Computed values

PW91 gives a nanosheet of C (remark: without LO-TO splitting) a highest zone-center phonon of 1588 cm-1. GGA-PBE gives rhombohedral In₂NAs (space group R3m, No. 160) (-3% biaxial strain in (0001), no Poisson relaxation) (remark: without LO-TO splitting) a highest zone-center phonon of 474 cm-1. PBE+D3(BJ) predicts that trigonal ordered AlTe₀.₅Se₀.₂₅S₀.₂₅ (space group P3m1, No. 156) (under 1 GPa pressure) (remark: without LO-TO splitting) has a highest zone-center phonon of 463 cm-1. PET-OMat-S (machine-learned potential) gives NbSi5C6 (space group P3m1) (remark: without LO-TO splitting) a highest zone-center phonon of 857 cm-1. PET-OMAD-S (machine-learned potential) gives monoclinic Au₃In₂Sn intermetallic (space group C2/m, No. 12) (remark: without LO-TO splitting) a highest zone-center phonon of 159 cm-1. MACE-MPA-0 (machine-learned potential) gives LiSbTe2 (space group P-3m1) (-3% uniaxial strain along [0001], other dimensions held) (remark: without LO-TO splitting) a highest zone-center phonon of 232 cm-1. PET-OMat-S (machine-learned potential) gives trigonal zirconium molybdenum nitride (Zr₂MoN₃) (space group P3̄m1, No. 164) (remark: without LO-TO splitting) a highest zone-center phonon of 520 cm-1. GFN1-xTB (tight binding) gives rhombohedral ordered InP₀.₂₅As₀.₅Sb₀.₂₅ (space group R3m, No. 160) (remark: without LO-TO splitting) a highest zone-center phonon of 327 cm-1. DFT-LDA predicts that tetragonal CsO2 (space group I4/mmm) (+2% biaxial strain in the (001) plane, other dimensions held) (remark: without LO-TO splitting) has a highest zone-center phonon of 1204 cm-1. Experimentally, unstrained CsO2 (I4/mmm) has a highest zone-centre phonon of 1137 cm⁻¹ (300 K, Raman). GGA-PBE gives cubic perovskite CsMgF₃ (remark: without LO-TO splitting) a highest zone-center phonon of 288 cm-1. GFN1-xTB (tight binding) predicts that orthorhombic ordered Ge₀.₂₅Si₀.₇₅ (space group Pmn2₁, No. 31) ((001)-plane biaxial strain: -0.75%) (remark: without LO-TO splitting) has a highest zone-center phonon of 446 cm-1. As measured, Ge0.25Si0.75 (diamond-type random alloy, Fd-3m) has a highest zone-centre phonon of 502 cm⁻¹ (film, 300 K, Raman scattering). PET-OMat-S (machine-learned potential) gives orthorhombic hafnium tungsten silicide (HfWSi₄) (space group Amm2, No. 38) (remark: without LO-TO splitting) a highest zone-center phonon of 399 cm-1. GGA-PBE gives cubic iridium silicide (IrSi) (space group P2₁3, No. 198) (remark: without LO-TO splitting) a highest zone-center phonon of 342 cm-1. GGA-PBE gives rhombohedral ordered In₀.₅Ga₀.₅P₀.₅As₀.₅ (space group R3m, No. 160) (in the InAlPAs lattice) (remark: without LO-TO splitting) a highest zone-center phonon of 307 cm-1. GGA-PBE predicts that 4H-SiC (space group P6₃mc, No. 186) (+3.6% biaxial strain in (0001), no Poisson relaxation) (remark: without LO-TO splitting) has a highest zone-center phonon of 859 cm-1. In experiments on unstrained SiC (3-layer polytype, F-43m), the highest zone-centre phonon is 795 cm⁻¹ (Raman). DFT-LDA gives rhombohedral ordered SnS₀.₅Se₀.₅ (space group R3̄m, No. 166) (remark: without LO-TO splitting) a highest zone-center phonon of 187 cm-1.